DFT results

Q: What does PBEsol+DMFT give for Hf5Ru3 (No. 123)?
A: The long-time d-shell moment in the paramagnet (maximum over sites) is 0.067 μB, the highest instantaneous on-site magnetic moment of the d electrons is 1.456 μB and the QP mass enhancement is 1.038.

Task: estimate the optB86b-vdW result for BaZnIn3 (No. 119).
Answer: cell volume per atom 27.8 A^3/atom

Experimentally, Bi2Te2Se (R-3m) has a band gap of 0.3 eV (n-type).
Task: estimate the HSE06+D3(BJ) result for tetradymite-type Bi2Te2Se (sheared by +5.4% between the [11-20] and [1-100] axes).
Answer: calculated lowest direct bandgap 0.216 eV, energy difference ΔE with respect to the unstrained lattice 9.690 meV atom⁻¹ and tangential stress 1.870 GPa

Q: What does LDA give for GaS (No. 160) ((0001)-plane biaxial strain: -1.5%)?
A: The energy difference ΔE with respect to the unstrained lattice is 4.828 meV atom⁻¹ and the avg. in-plane stress (+ = tension) is -2.349 GPa.

Task: estimate the optB88-vdW result for Ba2SrCa (Cmm2).
Answer: formation enthalpy 0.02 eV atom⁻¹

Q: What does mTASK give for CsKBr2 (Fm-3m)?
A: The hole effective mass m_h* harmonically averaged over directions is 1.596 m_0.

As measured, MgNb2O6 (Pbcn) has a highest zone-centre phonon of 906.8 cm⁻¹ (powder, doped, Raman).
Q: What does PBEsol give for MgNb2O6 (No. 12) (remark: without LO-TO splitting)?
A: The highest phonon wavenumber at q = 0 (without LO–TO splitting) is 853 cm⁻¹.

Q: What does rMS-RPBEl give for Y2CuZn (No. 123)?
A: The formation enthalpy is -0.31 eV atom⁻¹.

Task: estimate the PBEsol result for Mg2HgZnTeSe3 (Pmm2).
Answer: formation enthalpy -0.72 eV atom⁻¹

Q: What does PBEsol give for MgBi4O8 (No. 2)?
A: The calculated band gap is 0.65 eV.

As measured, unstrained SnS2 (4-layer polytype, P63mc) has a band gap of 2.22 eV (optical absorption).
Task: estimate the HSE06+D3(BJ) result for 4H-SnS2 ((0001)-plane biaxial strain: +3%).
Answer: calculated band gap 1.86 eV

Q: What does PBEsol give for PtSnSb (No. 31)?
A: The cell volume per atom is 23.1 A^3/atom.

Task: estimate the HSE06 result for 2H-CuAlO2 (P63/mmc).
Answer: calculated band gap 3.50 eV

Task: estimate the HSE06 result for RbAu3S2 (No. 164) (constrained to the RbAu3Se2 lattice).
Answer: calculated band gap 2.96 eV

In the lab, unstrained AgGaO2 (3-layer polytype, R-3m) shows a = 2.989, c = 18.523 Å (powder XRD).
Task: estimate the PBEsol result for α-AgGaO2 (uniaxially strained by -3% along [1-100]).
Answer: c lattice constant 18.62 Å, theoretical density 7.401 g cm⁻³, average distance from each atom to its closest neighbor 1.993 Å, minimum distance from Ga to its nearest neighbors 1.963 Å, maximum distance from Ga to its first-shell neighbors 2.002 Å and ⟨ε_⊥⟩ 0.744 %

Task: estimate the r2SCAN result for Na2Li2ZrO4 (C2/m).
Answer: m_e* 0.65 m_0